First-principles data

According to HISS, Ca3Mg7Ag4 (space group C2/m) has a density of states within about 0.4 eV of the Fermi level of 0.436 states/eV per atom.
According to r2SCAN+D3(BJ), a 2D sheet of Bi3Sb3S4Te5 (space group P1, triclinic) (1 monolayer) has a theoretical band gap of 1.12 eV.
At the HSE06 level, silver at the palladium position (Ag_Pd) in Pd6Cu2B (space group Fm-3m, cubic) (on 1 of 24 sublattice sites) (remark: doubtful) shows a substitution energy of 0.55 eV.
At the LDA level, a sheet of ScTeI shows an ionization potential of 5.47 eV.
According to PBEsol, the CsK2AsO4(100) surface (space group I-42m, tetragonal) (6.4 Å thick layer) has a theoretical smallest direct gap of 3.136 eV.
At the N12 level, YPtAg2 (space group I4/mmm, tetragonal) (remark: doubtful: it includes the strain energy of another functional's geometry) shows an energy of formation of -0.52 eV per atom.
According to r2SCAN, a neutral scandium vacancy (V_Sc) (3-fold site) in Sc4N2Se3 (space group C2/m, monoclinic) (27 atoms/cell) has a net spin moment of the cell of 3 μB and a largest spin moment on one atom of 0.639 μB.
According to r2SCAN+rVV10, SnPtS4 (space group C2/m, monoclinic) has a median energy of the optical transitions of 4.185 eV.
According to PBEsol, B1 lead telluride has a shear modulus (Hill average) of 27.25 GPa, a Young's modulus (Hill average) of 67.99 GPa, an elastic constant C11 of 125.6 GPa, an elastic constant C12 of 4.53 GPa, an elastic constant C44 of 14.91 GPa and a Poisson's ratio (Hill average) of 0.247. Experiment gives it a shear modulus of 22 GPa (cubic, polycrystal, 293 K), a Young's modulus of 56 GPa (cubic, 293 K, polycrystal average from single-crystal data), a C11 of 107.2 GPa (single crystal, 298 K, adiabatic), a C12 of 7.64 GPa (single crystal, 303.2 K), a C44 of 13 GPa (rock salt, 300 K) and a Poisson's ratio of 0.256 (isotropic average of measured elastic constants).
At the r2SCAN level, bromine at the phosphorus position (Br_P) (site 1 of 3) in tetragonal zinc phosphide (on 1 of 16 sublattice sites) shows a lattice constant a of 8.123 Å, a lattice constant c of 11.31 Å, a mean distance from the doped site to its 4 nearest neighbours of 2.756 Å and a change in volume per atom of 2.083 %.
At the r2SCAN+rVV10 level, tantalum at the germanium position (Ta_Ge) in chalcopyrite zinc germanium arsenide (on 1 of 8 sublattice sites) shows a substitution energy of 1.17 eV.
At the r2SCAN level, the ScNiSn(100) surface (space group Pnma, orthorhombic) (9.9 Å thick layer) shows a work function of 4.42 eV.
At the PBEsol level, ScZrSnC (space group P63mc, hexagonal) shows an energy of formation of -0.84 eV per atom.
At the BEEF-vdW level, the CaVB4(11-20) surface (space group P6/mmm, hexagonal) (7.6 Å thick layer) shows a work function of 3.69 eV.
At the HSE06 level, the Hf3Au5(110) surface (space group P4/mmm, tetragonal) (9.9 Å thick layer) (remark: doubtful: it includes the strain energy of another functional's geometry) shows a surface energy of 1.30 J/m².
At the HSE06 level, the (11-20) surface of SrCaNI (space group R-3m) (5.8 Å film) shows a mean distance to the nearest neighbour of 2.600 Å, a distance between the film's outermost nuclei of 5.199 Å and a shortest distance between two atoms of 2.200 Å.